DFT results

Crystal & Symmetry & System & Theory & Remark & Result & experiment \\
\hline
C54 titanium disilicide & Fddd & - & DFT-r2SCAN & - & E$_{coh}$ 5.19 eV per atom & - \\
trigonal Te & P3121 & on the r2SCAN+rVV10 structure & DFT-HSE06 & - & calculated lowest direct bandgap 0.64 eV & band gap = 0.32 eV (298 K) \\
NaCl-type barium telluride & - & - & DFT-PBE & - & volume per atom 44 Å³/atom & volume = 42.62 Å³/atom (diffraction) \\
InBr & Cmcm & - & revPBE+D3 & of the electrons alone, at long wavelengths & index of refraction 2.78; optical birefringence 0.344 & - \\
antifluorite beryllium carbide & - & - & revPBE+D3 & - & heat of formation -0.3 eV per atom & formation enthalpy = -117.2 kJ/mol (298 K) \\
β-digallium triselenide & - & - & optB86b-vdW & - & heat of formation -0.6 eV per atom & Ga2Se3 (phase not stated): formation enthalpy = -406 kJ/mol \\
Heusler Ru$_2$TiSn & Fm$\bar{3}$m & - & r²SCAN0 & - & volume per atom 15 Å³/atom & - \\
tetragonal triuranium silicide & - & - & DFT-r2SCAN & - & E$_{coh}$ 5.52 eV per atom & - \\
BaZnF4 & Cmc21 & - & optB86b-vdW & - & volume per atom 15 Å³/atom & volume = 14.79 Å³/atom (10 K, diffraction) \\
orthorhombic calcium metatantalate & - & - & PBE0 & - & calculated lowest direct bandgap 5.88 eV & - \\
Rb$_4$Ge(P$_2$Se$_6$)$_2$ & Pca2$_1$ & - & vdW-DF3-opt2 & - & lattice parameter a 14.092 Å; b-axis lattice constant 7.191 Å; c-axis length 24.214 Å & a = 14.188, b = 7.357, c = 24.291 Å (293 K, diffraction, on the paper's own axes) \\
hexagonal Laves phase YOs$_2$ & - & - & DFT-PBEsol & - & volume per atom 18 Å³/atom & - \\